crystal & symmetry & system & functional & remark & result & measured \\
\hline
cubic Ta$_2$CaO$_6$ & - & - & r2SCANh & - & cell volume per atom 13.0 Å³/atom & Ta2CaO6 (Pnma): volume 12.41 Å³/atom (diffraction) \\
antiperovskite Ca$_3$SbN & - & elements: N and Sb & r2SCAN & - & lowest N–Sb antisite pair formation energy 7.32 eV & - \\
Bi$_4$Li$_2$I & R-3m, rhombohedral & - & r2SCAN+rVV10 & - & modulus of rigidity 10 GPa; E 26 GPa & - \\
SnPbCa$_2$Si$_2$O$_{10}$ & P2$_1$, monoclinic & - & r2SCAN & - & bulk modulus K 98 GPa & - \\
Au$_2$Ti$_9$C$_6$Cl$_4$ & P-31m, trigonal & - & r2SCAN & - & magnetic moment per atom 0.00 Bohr magnetons per atom & - \\
ZnPm$_{31}$N$_{31}$S & Cm, monoclinic & - & HSEsol & 4f moments left out & magnetic moment per atom 0.00 Bohr magnetons per atom & - \\
Ti$_3$MgN & Pm-3m, cubic & - & r2SCAN & - & D$_{calc}$ 4.14 g/cm^3; energy relative to the most stable decomposition products 97 meV per atom; cohesive energy 4.89 eV per atom; DOS at the Fermi level 0.59 per eV per atom & - \\
Hf$_2$Sr$_3$O$_7$ & Ccce, orthorhombic & - & r2SCAN & - & D$_{calc}$ 6.96 g/cm^3; energy relative to the most stable decomposition products 11 meV per atom; cohesive energy 6.69 eV per atom & - \\